DFT results

r2SCAN gives Pb2Si [I-4m2] an E_f of 0.4 eV per atom.
LDA gives CuGaS2 [I-42d] (on the lattice of CuInS2) a computed Eg (direct) of 0.185 eV. In experiments on unstrained CuGaS2 (chalcopyrite, I-42d), the band gap is 2.38 eV (298 K).
TM gives NaF2H [P63/mmc] an E_f of -2.2 eV per atom. In the lab, NaF2H (R-3m) shows a formation enthalpy of -216.6 kcal/mol, or -2.348 eV/atom (298 K).
PBEsol gives Ba3CdSn2O8 [Pm] an effective mass of electrons of 0.34 m₀.
r2SCAN gives PbB2SnO6 [R-3] an E_f of -2.2 eV per atom.
PBEsol predicts that Ag2MnInO4 [C2/m] has a volumetric mass density of 7.021 g cm⁻³, a ⟨dNN⟩ of 2.021 Å, an a-axis lattice constant of 5.326 Å, a cell length b of 3.211 Å, a length of lattice vector c of 12.44 Å and a lattice parameter β (conventional cell) of 91.56 deg.
HSE06 gives GaSbAs2 [R-3m] an E_f of 0.0 eV per atom.
PBEsol predicts that Li2BaSe2 [P-3m1] (remark: doubtful: two programs disagree under PBEsol) has a κL along the c axis at 300 K of 4.954 W/(m K).
HSE06 predicts that ScVN2 [R-3m] has an E_f of -1.5 eV per atom.
rVV10 predicts that Tl4ICl3 [Cm] has an E_f of -1.1 eV per atom.
r2SCAN predicts that CaScZn4 [Pmmm] (+2% biaxial strain in the (001) plane) (remark: without LO-TO splitting) has a highest Γ-point phonon frequency of 219 cm⁻¹.
HSE06 predicts that IrPTe [P213] (remark: without LO-TO splitting) has a highest Γ-point phonon frequency of 398 cm⁻¹.
r2SCAN gives D03 Mn3Si (-1.2% uniaxial strain along [001]) (remark: doubtful) a mean atomic volume of 11 Å³ per atom. Experimentally, unstrained Mn3Si (Fm-3m) has a volume of 11.71 Å³/atom (diffraction).
PBEsol predicts that Cu3AgCl4 [I-42m] has a computed band gap of 0.4 eV.
r2SCAN predicts that CeFe2Si2 [I4/mmm] (remark: without LO-TO splitting) has a highest Γ-point phonon frequency of 432 cm⁻¹.
PBEsol+DMFT predicts that Y2MnCo2 [Immm] has a largest long-lived d-shell local moment in the paramagnetic state of 2.744 μB and a max. d-shell μ_inst of 3.123 μB.
MACE-MPA-0 (machine-learned potential) gives CuInSn [P21/m] a mean atomic volume of 23 Å³ per atom.
HSE06 gives La2AgAu [R3m] (remark: without LO-TO splitting) a highest Γ-point phonon frequency of 108 cm⁻¹.
r2SCAN predicts that BeCu2Br3Cl [Cm] has a mean atomic volume of 23 Å³ per atom.
optB88-vdW gives ZnSiN2 [R3m] an orientationally averaged effective hole mass (harmonic average) of 0.587 m₀, a G_Hill of 86.55 GPa, an aggregate Young's modulus Y (VRH) of 221.6 GPa, a C11 of 303.2 GPa and a C12 of 108.4 GPa.
r2SCAN gives delafossite AgGaO2 [R-3m] an a-axis lattice constant of 2.991 Å, a length of lattice vector c of 18.64 Å, a volumetric mass density of 7.232 g cm⁻³, a ⟨dNN⟩ of 2.024 Å and a Ga–neighbour distance averaged over the 6 closest atoms of 1.998 Å. In the lab, it shows a = 2.991, c = 18.555 Å (3-layer polytype, powder XRD).
LDA predicts that In3GaTeS3 [Pm] (+1.5% biaxial strain in the (001) plane, other dimensions held) (remark: doubtful: it relaxed to a cell whose proportions differ from the given one's by over 8%) has an energy relative to the unstrained structure of 2.445 meV/atom and a direction-averaged in-plane stress σip (positive for tension) of 1.168 GPa.
optPBE-vdW gives MgPtPd2 [P4/mmm] (-1% biaxial strain in the (001) plane) a mean density of states in a window of roughly ±0.2 eV centred on EF of 1.022 states/eV per atom, an average vF of 3.634 10⁵ m/s, an energy relative to the unstrained structure of 1.070 meV/atom and a direction-averaged in-plane stress σip (positive for tension) of -1.214 GPa.
PET-OMat-S (machine-learned potential) predicts that HfZrNbN3 [P63mc] (remark: without LO-TO splitting) has a highest Γ-point phonon frequency of 641 cm⁻¹.